DFT results

Formula  Symmetry  Functional  V/N [Å^3/atom]  observed
FeCsO2  Cc, monoclinic  r2SCAN+U  18.5  -
SnNbCo2  I4/mmm, tetragonal  r2SCAN  14.4  SnNbCo2 (Fm-3m): volume 14.56 Å³/atom (diffraction)
SnHfSe2S  Pmn21, orthorhombic  HSE06+D3  24.4  -
Li2ZnSiS4  I-4  HSE06  19.5  -
CoFe3B2  Fmm2, orthorhombic  r2SCAN  9.0  -
SnEu3I8  P1, triclinic  r2SCAN+rVV10  39.9  -
TiNaH4  P4/nbm, tetragonal  r2SCAN  9.4  -
GeSi2O6  I-42m, tetragonal  PBE  19.6  -
Li2Mg4NiMnO8  I4/mmm  r2SCAN+rVV10  8.6  -
TlRbS  P4/nmm, tetragonal  r2SCAN+rVV10  31.7  -
VOF2  Fdd2, orthorhombic  r2SCAN  16.6  -
Cs4Ag2Te3  Cmcm  r2SCAN  51.9  -
Ti3CrN4  Pm-3m, cubic  PBE  9.4  -
GaAgI4  P21/c, monoclinic  r2SCAN+rVV10  36.4  -
VMn2H2  C2/m  r2SCAN  9.1  -
MnTi2Br6  C2/m  r2SCAN+U+rVV10  27.1  -
PdNaKF6  P4/nmm, tetragonal  r2SCAN  16.2  -
Rb4TeBr2  I4/mmm, tetragonal  r2SCAN  43.0  -
OsCrBa2O6  P-6m2, hexagonal  HSE06  13.6  -
Pt6BaB4  P6/mmm, hexagonal  r2SCAN  15.9  -
PaB12  Fm-3m, cubic  r2SCAN  8.1  -
Ac2NiPdO6  R-3  r2SCAN+rVV10  12.6  -
Cs2PdBr2Cl3  Immm  HSEsol  34.6  -
CrS  P42/mmc, tetragonal  r2SCAN+rVV10  19.9  CrS (P63/mmc): volume 14.81 Å³/atom (diffraction)